With PBE0, we obtain for LiInS2 in Pna21 an a of 6.928 Å, a lattice constant b of 8.091 Å and a c of 6.520 Å. In experiments on it, a = 6.874, b = 8.033, c = 6.462 Å (orthorhombic wurtzite-type (beta-NaFeO2 type), Pna21 setting, X-ray diffraction, on the paper's own axes).